Calculated properties

Q: What does AM05 give for a neutral silver vacancy (site 2 of 5) in ordered Ag3In0.25Al0.75 (P4/mmm, no. 123) (32-atom cell, from the pure elements) (remark: doubtful: it includes the strain energy of another functional's geometry)?
A: The defect formation energy is 1.1 eV.

Task: estimate the MN12-SX result for Fe substituting for Ga in chalcopyrite AgGaSe2 (I-42d) (25% Fe).
Answer: theoretical widest gap near the Fermi level 1.372 eV, theoretical gap between filled and empty levels 1.372 eV, net spin moment of the cell 5 μB and largest spin moment on one atom 3.803 μB
As measured, undoped AgGaSe2 (I-42d) has a band gap of 1.8 eV.

Q: What does r2SCAN+SOC give for the (110) face of MgHf2Ir3 (P4/mmm, no. 123) (8.9 Å film) (remark: doubtful: it includes the strain energy of another functional's geometry)?
A: The surface energy is 2.0 J/m².

Q: What does PBEsol+DMFT give for VMoS3Se (Cm, no. 8)?
A: The largest lasting moment of a d shell in the paramagnet is 0.495 μB, the largest instantaneous moment of a d shell is 1.819 μB and the mass enhancement of the quasiparticles is 1.466.

Q: What does DFT (PBEsol) give for the (010) face of ZrMoN2 (Pnma, no. 62) (7.6 Å film)?
A: The work function is 3.8 eV.

Q: What does HISS give for the (11-20) face of PtNi2Cu3 (P3m1, no. 156) (6.5 Å film)?
A: The theoretical band gap is 0.0 eV.

Q: What does DFT (PBEsol) give for Ga4NP2Sb (Fmm2)?
A: The volume is 19 Å³ per atom.

Q: What does r2SCAN+rVV10 give for a nanosheet of CoCrS2Br2 (P21/m, no. 11) (1 layer)?
A: The energy of formation is -0.8 eV per atom.

Q: What does DFT (r2SCAN) give for layered LiCrO2 (R-3m, no. 166) (remark: not the ground state)?
A: The largest spin moment on one atom is 2.871 μB.
Measurements on it find an ordered moment of 2.68 μB (for Cr, neutron diffraction).

Q: What does vdW-DF3-opt1 give for the (100) face of BaZnOS (Pca21, no. 29) (9.4 Å film)?
A: The theoretical smallest direct gap is 1.954 eV.

Q: What does DFT (PBEsol) give for a neutral molybdenum vacancy in TiV2MoN4 (P3m1, no. 156) (32-atom cell, from the pure elements)?
A: The defect formation energy is 3.2 eV.

Task: estimate the DFT (r2SCAN) result for KCaSbI6 (P312).
Answer: mean electron mass 1.12 electron masses